DFT results

TiWO5 [I4mm, No. 107]
functional: PBE
theoretical lowest direct bandgap: 0.759 eV

YTaO4 [P21, No. 4], +0.8% (001) biaxial strain
functional: HSE06@PBE
theoretical lowest direct bandgap: 5.173 eV
measured: unstrained YTaO4 (C2/c): optical gap 5.0 eV (single crystal, absorption edge from Tauc plots of polarized transmittance)